Calculations on Ba$_{2}$CdTeO$_{6}$ (space group Fm$\bar{3}$m) with HISS+SOC yield a computed smallest direct gap of 4.009 eV. In experiments on Ba2CdTeO6 (I4/m), the band gap is 3.3 eV (powder, diffuse reflectance).

With HSE06, we obtain for the (10-10) surface of Sr2CaO3 (space group P-3m1) (6.1 Å film) a surface energy of 1.5 J m⁻².

Calculations on a Zn-on-Al substitution ($\mathrm{Zn_{Al}}$) in MnFe$_{2}$Al (space group I4/mmm) (sublattice concentration 1/8) with PBEsol yield a unit-cell edge length a of 3.959 Å, a c-axis lattice parameter of 5.590 Å, a mean dopant–neighbour distance over the 8 closest atoms of 2.432 Å and a relative change in volume per atom of 0.013 %.

With r2SCAN, we obtain for Ag$_{2}$Ga$_{2}$SSe$_{3}$ (space group C2) a crystallographic density D$_{x}$ of 5.426 g cm⁻³, an avg. NN distance r$_{NN}$ of 2.400 Å, a unit-cell edge length a of 12.29 Å, a b of 6.006 Å, a c-axis lattice parameter of 5.881 Å and an angle β between the conventional lattice vectors a and c of 118.4 degrees.